DFT results

The (10-10) facet of MgCo2 [No. 194] (thickness t = 12.3 Å) was studied in r²SCAN, where its work function φ equals 3.75 eV.

Within LAK, a neutral vacant vanadium site in C15 ZrV2 (24-site supercell, μ_Zr at the Zr-rich limit) (remark: doubtful: it includes the strain energy of another functional's geometry) is found to have a formation energy of 1.77 eV.

The (001) facet of FeB-type lanthanum monosilicide (thickness t = 5.9 Å) was studied in LDA, where its avg. NN distance r_NN equals 2.679 Å, its film thickness (nucleus to nucleus) equals 4.301 Å and its closest atom–atom distance equals 2.446 Å.

Within PBE, BaPbSr2Hf4O12 [No. 123] is found to have an E_form of -3.18 eV/atom.

In the lab, Si3N4 (P31c) shows a formation enthalpy of -828.7 kJ/mol, or -1.227 eV/atom (powder, 298.15 K, fluorine combustion calorimetry). Within PBE, α-silicon nitride is found to have an E_form of -1.10 eV/atom.

Within rev-vdW-DF2, iron substituting for platinum (site 3 of 3) in Pt3Se4Te2 [No. 156] (on 1 of 12 sublattice sites) is found to have a unit cell dimension a of 3.869 Å, a c of 15.08 Å, an average distance from the dopant site to its 6 nearest neighbors of 2.443 Å and a ΔV_atom/V_atom of -0.948 %.

Within MACE-MPA-0 (machine-learned potential), the (11-20) facet of LuThAl6 [No. 187] (thickness t = 12.6 Å) is found to have a surface energy γ of 1.12 J/m^2.

Within r²SCAN+D3(BJ), a two-dimensional crystal of In2TeSe [No. 8] (layer count 2) is found to have a cleavage energy E_cl of 0.24 J/m^2.

Within PBE, the (10-10) surface of Ti2CN [R-3m] (5.2 Å film) is found to have a near-Fermi-level density of states (DOS, window half-width ≈ 0.2 eV) of 0.635 states/eV per atom.

The (100) facet of AlGaN2 [No. 115] (thickness t = 7.9 Å) was studied in PBE, where its computed minimum direct energy gap equals 2.170 eV.

In experiments on IrAs2 (P21/c), the volume is 17.34 Å³/atom (diffraction). iridarsenite (iridium diarsenide) [No. 14] was studied in MACE-MPA-0+D3(BJ) (machine-learned potential), where its average volume per atom equals 17.5 A^3/atom.

Within optB88-vdW, a two-dimensional crystal of tungsten disulfide (WS2) [No. 194] (layer count 2) is found to have a hole effective mass m_h* harmonically averaged over directions of 0.971 m_e.

As measured, CdS (P63mc) has an ionisation energy of 7.21 eV. Within vdW-DF2, the (001) facet of rock-salt cadmium sulfide (thickness t = 10.8 Å) is found to have an ionization potential (IP) of 5.42 eV.

The (110) surface of Ba2PtH6 [Cmce] (5.4 Å film) was studied in PBE (remark: doubtful: it includes the strain energy of another functional's geometry), where its surface energy γ equals 0.46 J/m^2.

Within PBEsol, the (11-20) facet of cesium hexafluoroniobate (CsNbF6) [No. 148] (thickness t = 4.0 Å) is found to have an avg. NN distance r_NN of 2.027 Å, a film thickness (nucleus to nucleus) of 2.654 Å and a closest atom–atom distance of 1.902 Å.

The (100) facet of CoFe [No. 65] (thickness t = 4.2 Å) was studied in PBEsol, where its near-Fermi-level density of states (DOS, window half-width ≈ 0.2 eV) equals 1.392 states/eV per atom, its spin polarization near E_F equals -78.52 % and its highest spin magnetic moment among all atomic sites equals 2.932 μB.

Ta3NbO10 [Pm] was studied in LDA, where its unit cell dimension a equals 3.850 Å, its b-axis lattice constant equals 3.807 Å, its c equals 12.90 Å and its lattice parameter β (conventional cell) equals 90.10 degrees.

A sheet of TiVP2S6 [C2] (2 layers) was studied in PBE+D3(BJ) (remark: doubtful), where its computed bandgap energy equals 0.00 eV.

MoCrC2 [P-3m1] was studied in PBEsol, where its average volume per atom equals 9.2 A^3/atom.

Within LDA, a two-dimensional crystal of WSeTe [No. 164] (layer count 3) (remark: doubtful) is found to have an electron affinity (EA) of 4.45 eV.

Within LDA, a neutral vacant magnesium site in Cd2MgS3 [No. 156] (24-site supercell, all Δμ = 0 relative to the elemental phases) is found to have a formation energy of 5.89 eV.

Within SevenNet-l3i5 (machine-learned potential), Sr2AgO4 [No. 139] is found to have a C44 of 36.72 GPa.

The (0001) facet of MnFe2Ni9 [No. 164] (thickness t = 6.1 Å) was studied in PBEsol, where its near-Fermi-level density of states (DOS, window half-width ≈ 0.2 eV) equals 1.021 states/eV per atom and its highest spin magnetic moment among all atomic sites equals 2.956 μB.

The (11-20) facet of HCdOCl [No. 186] (thickness t = 9.1 Å) was studied in r²SCAN+rVV10 (remark: doubtful: it includes the strain energy of another functional's geometry), where its surface energy γ equals 0.61 J/m^2.